{"compound": "FeAu7", "space_group": "Fm-3m", "method": "BEEF-vdW", "remark": "not the ground state", "computed E_gap [eV]": 0.0}
{"compound": "GaAlO3", "space_group": "R3c", "lab value": "GaAlO3 (alloy, R-3c): band gap = 6.45 eV (film, XPS energy-loss onset)", "method": "DFT-PBEsol", "computed E_gap [eV]": 3.9}
{"compound": "Cd2La2CuAgP4", "space_group": "Cm", "system": "at the lattice parameters of Mg2La2CuAgP4", "method": "DFT-PBEsol", "computed E_gap [eV]": 0.3}
{"compound": "intermetallic TiRh3", "space_group": "Pm-3m", "system": "-1.5% [111] uniaxial strain", "lab value": "unstrained TiRh3 (Pm-3m): band gap = 0 eV (a metal, no gap)", "method": "HSE03", "computed E_gap [eV]": 0.0}
{"compound": "gallium aluminum antimonide (GaAl2Sb3)", "space_group": "Cmc2_1", "method": "DFT (LDA)", "computed E_gap [eV]": 0.7}
{"compound": "In5P3As2", "space_group": "I-4m2", "lab value": "In5P3As2 (alloy, F-43m): band gap = 0.93 eV (film, 4 K, photoluminescence)", "method": "PBE0", "computed E_gap [eV]": 1.4}
{"compound": "magnesium scandium hafnium oxide (MgSc2HfO6)", "space_group": "R3", "method": "r2SCAN0", "computed E_gap [eV]": 7.6}
{"compound": "H3BOF4", "space_group": "P-1", "system": "at 4.5 GPa", "method": "r2SCAN+D4", "computed E_gap [eV]": 9.3}